DFT results

ZrRuSi2 (space group R-3m) by PET-OMat-S (machine-learned potential) => enthalpy of formation -0.68 eV/atom
Cs4PI (space group R-3m) by HSE06 => Debye temperature from elastic wave velocities 87.09 K
Cs3RbAu2P2 (space group Pm), (001) biaxial strain, ε = +1.5% by PBEsol => elastic strain energy 0.666 meV/atom, average in-plane normal stress (+ tensile, − compressive) 0.214 GPa
Zr2AgAl (space group I4/mmm) by AM05 (remark: without LO-TO splitting) => highest-frequency Γ mode without LO–TO splitting 307 cm^-1
CaThBr6 (space group C2/m) by HSE06+D3(BJ) => me* 0.90 m_e
WTi4C5 (space group P-6m2) by HSE06 (remark: doubtful: it includes the strain energy of another functional's geometry) => enthalpy of formation -0.23 eV/atom
Cs2Mg2SnTe4 (space group C2/m) by r2SCAN => minimum optical phonon frequency ω_min at the Γ point (imaginary modes negative) 18.07 cm^-1, mean high-frequency relative permittivity 6.156, polarization-averaged long-wavelength refractive index 2.481
ZrTiMoLi (space group F-43m) by r2SCAN => electron-phonon coupling parameter 0.513, electron mean free path at 300 K 4.497 nm
CsSrH2F (space group P4/mmm), +3% biaxial strain in the (001) plane by r2SCAN => elastic strain energy 5.935 meV/atom, average in-plane normal stress (+ tensile, − compressive) 1.324 GPa
molybdenum diarsenide (MoAs2) (space group C2/m) by LDA => volume per atom 16.3 Å^3/atom; vs lab value: MoAs2 (C2): volume = 16.77 Å³/atom (diffraction)
YHfIr2Al (space group I-4m2) by HSE06 => density of states N(E) averaged over approximately EF ± 0.2 eV 0.537 states/eV per atom
InAlPAs (space group P3m1) by PET-MAD-S 1.6 (machine-learned potential) => volume per atom 24.3 Å^3/atom